compound	space group	system	theory	remark	result	lab value
BaMn2As2 (barium manganese arsenide)	I4/mmm	-	GGA-PBEsol	-	a 4.005 angstrom; c-axis length 13.018 angstrom	a = 4.169, c = 13.473 Å (tetragonal ThCr2Si2-type, single crystal, 293 K, single-crystal x-ray diffraction)
NaCl-type ytterbium(II) sulfide	-	-	r2SCAN+D3	-	B0 71 GPa	bulk modulus = 72 GPa
defect stannite HgIn2Te4	-	-	GGA-PBE	-	modulus of elasticity in shear (isotropic) 12.2 GPa; tensile modulus (isotropic) 30.9 GPa; ν (polycrystalline) 0.263; elastic stiffness coefficient c11 33.2 GPa; elastic stiffness coefficient c12 20.5 GPa; elastic stiffness coefficient c13 14.8 GPa	C11 = 43.1 GPa (defect stannite, single crystal, 77 K or room temperature, ultrasonic pulse superposition), C12 = 25.4 GPa (defect stannite, single crystal, 77 K, ultrasonic), C13 = 21.8 GPa (defect stannite, single crystal, ultrasonic pulse superposition)
ZrO2 (zirconium(IV) oxide)	P42/nmc	-	r2SCAN0	of the electrons alone, at long wavelengths	refractive index 2.13; n_max − n_min 0.0960	ZrO2 (baddeleyite, P21/c): size of the birefringence = 0.07 (single crystal, at 589 nm); ZrO2 (tetragonal, P42/nmc): refractive index = 2.05 (film, visible region, approximate)
orthoferrite samarium ferrite	-	-	AM05	in its own antiferromagnetic order; 4f moments left out	total magnetic moment per atom 0.00 Bohr magnetons per atom	saturation moment per atom = 0.0082 μB (orthoferrite, in a saturating field, weak ferromagnetic moment of canted antiferromagnet)
H3PO4 (orthophosphoric acid)	P21/c	-	r2SCAN+D4	-	formation energy per atom -1.63 eV/atom	formation enthalpy = -1279 kJ/mol (single crystal, 298.15 K, relative to white phosphorus)
Magnéli phase V5O9	P-1	on the r2SCAN+U structure	HISS	-	theoretical bandgap energy 1.64 eV	band gap = 0.2 eV
Fe2B2O5	P-1	-	BLYP	-	formation energy per atom -1.84 eV/atom	-
β-tripotassium hexafluoroaluminate	-	-	r2SCAN-L	-	a 13.242 angstrom; c-axis length 8.557 angstrom	-
Na2ZnGe2Se6	I4/mcm	-	r²SCAN	-	formation energy per atom -0.74 eV/atom	-
BaAl4Se7	Pc	geometry optimized at the r²SCAN+rVV10 level	an optimally tuned hybrid with spin-orbit coupling	-	theoretical minimum direct band gap 4.06 eV	-
D88 Zr5Si3	-	-	MACE-MPA-0 (a learned potential that was trained on PBE), at its own relaxed structure and not DFT's	-	volume per atom 19.1 A^3/atom	volume = 18.71 Å³/atom (diffraction)
orthorhombic calcium dihydride	-	-	GGA-PBEsol	-	volume per atom 11.4 A^3/atom	volume = 12.25 Å³/atom (150 K, diffraction)
eulytine-type bismuth orthogermanate	-	-	r²SCAN	-	cohesive energy (Ec) 4.49 eV/atom	-
Be4B (tetraberyllium boride)	P4/nmm	-	MS2	-	elastic stiffness coefficient c33 310 GPa; elastic stiffness coefficient c44 178 GPa; elastic stiffness coefficient c66 111 GPa	-
CdI2-type vanadous chloride	P-3m1	-	GGA-PBE	-	local spin moment on V 2.32 μB	-
monoclinic potassium hexafluoroyttrate	-	-	r2SCAN+D3	-	a 6.259 angstrom; lattice constant b 6.545 angstrom; c-axis length 10.730 angstrom; interaxial angle β 124.13 °	a = 6.338, b = 6.543 Å (single crystal, single-crystal X-ray diffraction, on the paper's own axes)
C15 NbCo2	-	-	r2SCAN+D3	-	volume per atom 12.8 A^3/atom	volume = 12.95 Å³/atom (diffraction)
Sr(NO3)2 (strontium dinitrate)	Pa-3	-	PBE0	-	ε(0) 6.4	static permittivity = 5.33 (292 K, at 200 kHz)
Dy4GaSbS9	Aea2	-	HSE06, corrected for spin-orbit coupling	4f levels left out	theoretical minimum direct band gap 3.11 eV	band gap = 2.58 eV (orthorhombic)
α-zirconium tungstate	-	-	revPBE+D3	D3 may have made this false	formation energy per atom -2.36 eV/atom	-
trigonal Te	P3121	on the r2SCAN+rVV10 structure	G0W0@r2SCAN	-	theoretical minimum direct band gap 0.54 eV	band gap = 0.34 eV (hexagonal)
Bi2ZnB2O7 (bismuth zinc oxyborate)	Pba2	-	revTPSS	-	B0 99 GPa	-
LiAlSi2O6	C2/c	-	r2SCAN+D4	-	B0 150 GPa	bulk modulus = 147.7 GPa (single crystal, single-crystal X-ray P-V data to 3.19 GPa)